DFT results

GaAl2BP4 (space group P3m1)
functional: optPBE-vdW
calculated direct band gap: 0.784 eV

Sr4CdCuP2As2 (space group Pm)
functional: SevenNet-l3i5 (machine-learned potential)
minimum optical phonon frequency ω_min at the Γ point (imaginary modes negative): 44.32 1/cm

In2GaP3 (space group I-4m2), -1.5% biaxial strain in the (001) plane
functional: mBEEF
mean atomic volume: 23.5 Å3/atom

Sn5Pb4Si3 (space group P3m1), on the lattice of Sn5Ge4Si3
functional: r²SCAN
DOS within ~0.4 eV of E_F: 0.169 states/eV per atom

CaCuP (space group P63/mmc)
functional: HISS
remark: doubtful
calculated direct band gap: 1.864 eV

Ba2TiPdO6 (space group Fm-3m)
functional: r²SCAN+rVV10
remark: doubtful: it includes the strain energy of another functional's geometry
E_form: -2.61 eV per atom

wolframite-type MgMoO4 (space group P2/c)
functional: HSEsol
calculated VBM–CBM gap: 3.91 eV
experimental value: MgMoO4 (C2/m): optical gap = 4.97 eV (the energy at which the edge's Urbach tails converge, from 100 to 500 K, by optical absorption, on a single crystal)

MoTlOCl4 (space group C2), -0.75% biaxial strain in the (100) plane
functional: r²SCAN+rVV10
total magnetic moment per atom: 0.14 μB per atom

W2IrRu (space group I4/mmm), on the lattice of W2IrCo
functional: HSE06
DOS within ~0.2 eV of E_F: 0.589 states/eV per atom
mean magnitude of the group velocity on the Fermi surface: 7.497 10⁵ m/s

AgHTe (space group P2_1/m)
functional: PBEsol
G_VRH: 16.64 GPa
aggregate Young's modulus Y (VRH): 41.66 GPa
Poisson's ratio (Voigt–Reuss–Hill average): 0.252
polycrystalline longitudinal sound velocity: 2.726 km s⁻¹
v_t (polycrystal): 1.570 km s⁻¹
Debye temperature from elastic constants: 193.2 K

CdMoN2 (space group P6_3mc), on the lattice of ZnMoN2
functional: PBEsol
minimum optical phonon frequency ω_min at the Γ point (imaginary modes negative): -59.06 1/cm

SiC (space group I212121), -1% biaxial strain in the (001) plane
functional: r²SCAN
remark: without LO-TO splitting
highest-frequency Γ mode without LO–TO splitting: 850 1/cm
experimental value: unstrained SiC (3-layer polytype, F-43m): highest zone-centre phonon = 795 cm⁻¹ (Raman)

Mg3CdPt4In4 (space group P-43m)
functional: r²SCAN
mean atomic volume: 21.2 Å3/atom

Zn3S2Se (space group R3m), +4.5% biaxial strain in the (0001) plane
functional: r²SCAN
mean atomic volume: 21.9 Å3/atom

FeCo3Pt2 (space group P2/m)
functional: HSE06
remark: doubtful; without LO-TO splitting
highest-frequency Γ mode without LO–TO splitting: 277 1/cm

SnHfTa2S8 (space group P2/m)
functional: r²SCAN+D3(BJ)
DOS within ~0.4 eV of E_F: 0.369 states/eV per atom

LuAlSi2 (space group P-3m1)
functional: SevenNet-l3i5 (machine-learned potential)
bulk modulus: 85 GPa

CaSc2ZrO6 (space group R3)
functional: PET-MAD-S 1.6 (machine-learned potential)
mean atomic volume: 12.5 Å3/atom

InAlSb2 (space group R3m), +0.8% uniaxial strain along [11-20]
functional: r²SCAN
minimum optical phonon frequency ω_min at the Γ point (imaginary modes negative): 30.97 1/cm

Ba2MgCdAu4Zn4 (space group C2/m)
functional: r²SCAN
E_form: -0.51 eV per atom

BaSrMo2O8 (space group Pm)
functional: HSE06
calculated VBM–CBM gap: 5.65 eV
experimental value: BaSrMo2O8 (alloy, I41/a): band gap = 4.71 eV (nanostructure, UV-visible absorption)

Y2PtAg (space group P4/mmm)
functional: HISS
DOS within ~0.2 eV of E_F: 0.531 states/eV per atom
mean magnitude of the group velocity on the Fermi surface: 7.171 10⁵ m/s

LiTaIrGa (space group F-43m)
functional: SCAN
calculated direct band gap: 1.683 eV

LaYO2Se (space group I4mm)
functional: r²SCAN+D3(BJ)
mean high-frequency relative permittivity: 5.604
static refractive index n(0) averaged over directions: 2.367
refractive index difference n_e − n_o: -0.188

Nb3Si5As (space group C2)
functional: r²SCAN+SOC
DOS within ~0.2 eV of E_F: 0.280 states/eV per atom

Zr2PdAu (space group Fm-3m)
functional: LDA (VWN)
DOS within ~0.2 eV of E_F: 1.174 states/eV per atom
mean magnitude of the group velocity on the Fermi surface: 3.956 10⁵ m/s

Sn3InO (space group Pm-3m), +2% biaxial strain in the (001) plane, other dimensions held
functional: SevenNet-l3i5 (machine-learned potential)
minimum optical phonon frequency ω_min at the Γ point (imaginary modes negative): -269.6 1/cm

hexagonal magnesium boronitride, -2% biaxial strain in the (0001) plane
functional: PBEsol
remark: without LO-TO splitting
highest-frequency Γ mode without LO–TO splitting: 1829 1/cm

NiRhF6 (space group R-3), +1.2% biaxial strain in the (0001) plane
functional: r²SCAN
remark: without LO-TO splitting
highest-frequency Γ mode without LO–TO splitting: 566 1/cm

Zn4Cu (space group I4/mmm)
functional: PBEsol
minimum optical phonon frequency ω_min at the Γ point (imaginary modes negative): 72.26 1/cm

Na2ThSb2 (space group P-3m1)
functional: PET-OMat-S (machine-learned potential)
E_form: -0.61 eV per atom

BaSrHf2O6 (space group Imm2)
functional: LDA
mean atomic volume: 13.5 Å3/atom